## Co1 Cu1 W1 in P3112
EAM (force field) results
B0: 230 GPa

## titanium orthosilicate in Pmma
rigid-ion Morse (force field) results
atomic volume: 20.0 Å^3/atom

## B1 In3 P4 in Pmmm
DFT (PBEsol) results
atomic volume: 18.9 Å^3/atom

## Ga2 In1 S6 Sc1 in P-3m1
hybrid DFT (HSE06) results
remark: doubtful: the result may owe much to the strain of another method's geometry
theoretical smallest valence-to-conduction band gap at the same k-point: 0.935 eV

## rock salt titanium mononitride, (110) biaxial strain, ε = +1%
DFT (r2SCAN) results
density of electronic states g(E) within roughly 0.2 eV on either side of the Fermi level: 0.405 states/eV per atom
average Fermi velocity: 7.310 10⁵ m/s

## Ge1 Pb1 in F-43m, in the SnGe lattice
MACE-MPA-0 (machine-learned potential) results
B0: 84 GPa

## MgZn3O4 in P-43m
DFT (PBE) results
atomic volume: 12.3 Å^3/atom

## InScZnO4 in R3m
DFT (PBEsol) results
atomic volume: 12.6 Å^3/atom

## Cd1 O6 Zn5 in Cm, (010) biaxial strain, ε = -4.5%
DFT (PBE) results
theoretical smallest valence-to-conduction band gap at the same k-point: 0.458 eV

## In1 N6 Sc5 in P2/m
DFT (PBEsol) results
frequency of the lowest Γ-point optical mode (negative values denote imaginary frequencies): 126.3 1/cm

## Na1 S3 Ta1 in Amm2
PET-OMat-S (machine-learned potential) results
remark: without LO-TO splitting
top zone-centre optical mode: 421 1/cm

## ScTaO4 in Cmc21
DFT (PBEsol) results
lattice parameter a: 3.718 Å
b-axis length: 15.71 Å
c lattice constant: 5.199 Å
crystal density: 6.339 g/cm3
mean NN distance: 1.957 Å

## S2 Se2 Ta1 W1 in P3m1
PBE+D3(BJ) results
atomic volume: 19.3 Å^3/atom

## Cu1 Ti3 in Pm-3n, in the Ti3Au lattice
rVV10 results
remark: doubtful: the average over energy may be far from the value at the Fermi level itself, and can even change the other way
density of electronic states g(E) within roughly 0.2 eV on either side of the Fermi level: 1.468 states/eV per atom

## cubic tungstic oxide
DFT (r2SCAN) results
atomic volume: 13.7 Å^3/atom
expt.: WO3 (P21/c): volume 13.24 Å³/atom (diffraction)

## Nb1 S1 Se1 in P-6m2, +1% uniaxial strain parallel to [1-100]
DFT-LDA results
theoretical energy band gap: 0.00 eV